Calculated properties

r2SCAN meta-GGA run on Au2 Ti1 (No. 129) finished: volume = 17.2 Å³/atom [experiment: Au2 Ti1 (I4/mmm): volume = 16.74 Å³/atom (diffraction)]
MS2 run on Mg2 Se1 Te1 (10-10) surface (No. 166), 10.4 Å thin film (remark: doubtful: it includes the strain energy of another functional's geometry) finished: surface energy = 0.76 J/m2
DFT (PBEsol) run on Mo4 Nb3 W4 (110) surface (No. 12), 8.9 Å thin film finished: density of states within about 0.2 eV of the Fermi level = 0.773 states/eV per atom
vdW-DF2 run on Ca1 Co1 H6 Li1, film with its surfaces parallel to the (110) planes, approx. thickness 9 Å, F instead of the outermost H finished: computed band gap = 2.01 eV
r2SCAN meta-GGA run on Bi1 P1 Ti2 (No. 194), neutral bismuth-on-phosphorus antisite defect (Bi_P), 32-site supercell finished: mean outward shift of the defect site's first shell of neighbours = 0.259 Å, largest shift of a host atom = 0.260 Å
DFT-LDA run on As3 Ba4 Mg4 O2 P1 (No. 38) (remark: doubtful: it includes the strain energy of another functional's geometry) finished: formation energy = -1.66 eV/atom
DFT (PBEsol) run on Lu1 Na1 Se2 (No. 166) finished: formation energy = -1.66 eV/atom
r2SCAN meta-GGA run on Au1 Bi2 Ni1 (10-10) surface (No. 164), 15.0 Å thin film (remark: doubtful) finished: density of states within about 0.2 eV of the Fermi level = 0.466 states/eV per atom
r²SCAN+D4+SOC run on fluorite-type RaF2 (110) surface, 11.2 Å thin film finished: surface energy = 0.51 J/m2
DFT (PBEsol) run on PtTeSe4, sheet finished: electron affinity = 4.57 eV
DFT (PBEsol) run on HfWTi2O8, (100) film, about 10 Å thick ({100} on the underlying tetragonal axes), with Se for the outermost O finished: mean distance to the nearest neighbour = 2.012 Å, height between the outermost atoms = 10.91 Å, distance from a replaced site to the nearest atom of the rest of the film = 2.493 Å
BEEF-vdW run on Cd2 Ge1 P4 Si1 (No. 82) finished: computed band gap = 1.19 eV
DFT (PBEsol) run on Cu4 Ga4 Sr1 (No. 87) finished: density of states within about 0.2 eV of the Fermi level = 0.206 states/eV per atom, shear modulus (Hill average) = 33.80 GPa, Young's modulus (Hill average) = 89.40 GPa, elastic constant C11 = 117.3 GPa, elastic constant C12 = 90.66 GPa, elastic constant C13 = 35.78 GPa
MACE-MPA-0 (machine-learned potential) run on Al1 Cr6 P1 (No. 200), neutral phosphorus vacancy (V_P), supercell size: 32 atoms, reference: pure elements finished: formation energy = 4.30 eV
r²SCAN+SOC run on Al1 Cu1 Ru1 (No. 216), molybdenum at the ruthenium position (Mo_Ru), Mo doping level: 25% finished: net spin moment of the cell = 1.993 μB, largest spin moment on one atom = 0.787 μB, largest orbital moment on one atom, in size = 0.057 μB
DFT-LDA run on Y8CGe3Te4 (R-3m), neutral Te vacancy (site 1 of 2), 32-atom cell finished: computed gap between filled and empty levels = 0.000 eV
r2SCAN meta-GGA run on Cl1 Cs1 F6 (11-20) surface (No. 166), 11.4 Å thin film finished: electron affinity = 4.81 eV
BLYP run on Al3 Ni1 Y3 Zn2 (10-10) surface (No. 189), 12.0 Å thin film (remark: doubtful: it includes the strain energy of another functional's geometry) finished: surface energy = 1.14 J/m2
DFT (PBEsol) run on Cd1 Mg1 O6 Zn4 (No. 65) (remark: doubtful: it relaxed to a cell whose proportions differ from the given one's by over 8%) finished: volume = 10.4 Å³/atom
HISS run on HfCo2BSi (I4mm) finished: density of states within about 0.4 eV of the Fermi level = 0.225 states/eV per atom
LDA (VWN) run on ScPd5S (P4/mmm), neutral S interstitial, 28-atom cell finished: density of states within about 0.4 eV of the Fermi level = 0.442 states/eV per atom
WC run on Bi2 F8 Fe1 (001) surface (No. 12), 8.8 Å thin film finished: magnetic moment = 0.36 μB/atom
HSE06 hybrid DFT run on Cd2 O4 Sn1 (No. 12) finished: lattice constant a = 11.25 Å, lattice constant b = 3.283 Å, lattice constant c = 5.685 Å, density = 7.086 g/cm³, mean distance to the nearest neighbour = 2.079 Å, β of the conventional cell = 114.5 °
HSE06 hybrid DFT run on F2 Fe1, film with its surfaces parallel to the (001) planes, approx. thickness 10 Å, H instead of the outermost F finished: magnetic moment = 1.33 μB/atom
DFT (PBEsol) run on Cu1 Mg3 Sc4 (No. 123) (remark: without LO-TO splitting) finished: highest zone-center phonon = 263 cm-1
HSE06 hybrid DFT run on Y4ScS4 (I4/m) finished: computed band gap = 0.00 eV
DFT (PBEsol) run on Au1 Cu1 Pt2 (11-20) surface (No. 194), 6.9 Å thin film finished: surface energy = 1.94 J/m2
r2SCAN meta-GGA run on Mn3Cr5Co (Imm2) (remark: doubtful) finished: volume = 12.9 Å³/atom
r2SCAN meta-GGA run on Al1 Ba3 N3 (No. 176), neutral aluminum interstitial (Al_i), 42-site supercell finished: largest shift of a host atom = 1.509 Å
r2SCAN meta-GGA run on N2 O1 Zr2 (No. 12) finished: lattice constant a = 10.66 Å, lattice constant b = 4.249 Å, lattice constant c = 6.912 Å
DFT (PBEsol) run on kotulskite (PdTe) (No. 194), (10-10) slab, 3.6 Å thin film finished: density of states within about 0.2 eV of the Fermi level = 0.608 states/eV per atom
SCAN+rVV10 run on Al5 P2 Sb3 (No. 160), neutral phosphorus vacancy (V_P) (site 2 of 2), supercell size: 70 atoms, reference: pure elements (remark: doubtful: it includes the strain energy of another functional's geometry) finished: formation energy = 3.81 eV